{"compound": "YSc4N5", "space_group": "I4/mmm", "method": "PBE", "remark": "without LO-TO splitting", "top optical phonon [cm-1]": 617}
{"compound": "SnSi5Ge6", "space_group": "P3m1", "method": "PET-OMat-S (machine-learned potential)", "remark": "without LO-TO splitting", "top optical phonon [cm-1]": 385}
{"compound": "omega-phase columbium", "method": "PBEsol", "remark": "without LO-TO splitting", "top optical phonon [cm-1]": 198}
{"compound": "Ga4Sb3Bi", "space_group": "Amm2", "method": "PET-OMAD-S (machine-learned potential)", "remark": "without LO-TO splitting", "top optical phonon [cm-1]": 208}
{"compound": "rutile germanium(IV) oxide", "space_group": "P42/mnm", "system": "under biaxial strain of -1% in the (001) plane", "experiment": "unstrained GeO2 (rutile-type, P42/mnm): highest zone-centre phonon 873 cm⁻¹ (300 K, micro-Raman spectroscopy)", "method": "PBE+D3(BJ)-ATM", "remark": "without LO-TO splitting", "top optical phonon [cm-1]": 823}
{"compound": "ordered InP0.25As0.75", "space_group": "I-42m", "method": "PBE+D3(BJ)", "remark": "without LO-TO splitting", "top optical phonon [cm-1]": 303}
{"compound": "ordered Si0.5Sn0.5", "space_group": "Fm-3m", "system": "under biaxial strain of +1.5% in the (001) plane", "method": "MACE-MPA-0 (machine-learned potential)", "remark": "without LO-TO splitting", "top optical phonon [cm-1]": 189}
{"compound": "ZrAg2BaTe4", "space_group": "Cmm2", "method": "SevenNet-l3i5 (machine-learned potential)", "remark": "without LO-TO splitting", "top optical phonon [cm-1]": 231}
{"compound": "hcp Rh", "space_group": "P63/mmc", "method": "SevenNet-0 (machine-learned potential)", "remark": "without LO-TO splitting", "top optical phonon [cm-1]": 212}
{"compound": "wurtzite Si0.5Ge0.5", "experiment": "Si0.5Ge0.5 (diamond-type random alloy, Fd-3m): highest zone-centre phonon 490 cm⁻¹ (film, 300 K, Raman scattering)", "method": "vdW-DF-cx", "remark": "without LO-TO splitting", "top optical phonon [cm-1]": 403}
{"compound": "VN (vanadium(III) nitride)", "space_group": "P63/mmc", "system": "under biaxial strain of +0.5% in the (0001) plane", "method": "PBEsol", "remark": "without LO-TO splitting", "top optical phonon [cm-1]": 717}
{"compound": "W2Ti", "space_group": "Fmmm", "method": "r2SCAN", "remark": "without LO-TO splitting", "top optical phonon [cm-1]": 255}
{"compound": "ordered GaP0.5As0.5", "space_group": "R3m", "system": "in the unit cell of In2PAs", "method": "GFN1-xTB (tight binding)", "remark": "without LO-TO splitting", "top optical phonon [cm-1]": 260}
{"compound": "TiSnPb2O6", "space_group": "Imm2", "method": "MACE-MPA-0 (machine-learned potential)", "remark": "without LO-TO splitting", "top optical phonon [cm-1]": 721}
{"compound": "HfSi5N8", "space_group": "I-4", "method": "PET-OMat-S+D3(BJ) (machine-learned potential)", "remark": "without LO-TO splitting", "top optical phonon [cm-1]": 960}
{"compound": "Ti3C2Ge", "space_group": "P63/mmc", "system": "under biaxial strain of +0.75% in the (0001) plane", "experiment": "unstrained Ti3C2Ge (P63/mmc): highest zone-centre phonon 664 cm⁻¹ (highest Raman-active mode, A1g, Raman spectroscopy)", "method": "PBEsol", "remark": "without LO-TO splitting", "top optical phonon [cm-1]": 672}